First-principles data

Compound; Symmetry; System; Method; Remark; Result; experiment
Na2SnF6; P-31m; lattice fixed to that of Na2TiF6; DFT-r2SCAN; -; calculated band gap Eg 6.4 eV; -
BaAl2O4; Ama2; -; r²SCAN+D4; -; average volume per atom 15 Å^3/atom; BaAl2O4 (P6322): volume = 14.82 Å³/atom (diffraction)
Hf2ZrVN4; Pmmm; lattice fixed to that of Hf2ZrTiN4; DFT-HSE06; -; calculated band gap Eg 0.0 eV; -
In4AsP3; Cm; -; TASK; -; calculated band gap Eg 1.5 eV; -
In2Br5Cl; P1; -; HSE06+D3; -; "density ρ 4.330 g/cm^3; nearest-neighbor distance averaged over all atoms 2.633 Å; a 6.831 Å; unit-cell edge length b 6.710 Å; c-axis length 6.716 Å; average distance between Cl and its 2 nearest neighbours 2.556 Å"; -
BeS; P42/mnm; -; DFT-r2SCAN; -; calculated band gap Eg 3.7 eV; BeS (F-43m): band gap = 5.5 eV
WMoO4; Cmmm; -2.25% strain applied along the [001] axis; DFT-r2SCAN; doubtful; elastic strain energy 7.526 meV atom⁻¹; -
VP4; C2/c; -2.4% equibiaxial strain in (100), other strain components zero; DFT-r2SCAN; -; "nearest-neighbor distance averaged over all atoms 2.217 Å; d_min(P–first shell) 2.191 Å; maximum distance from P to its first-shell neighbors 2.381 Å"; -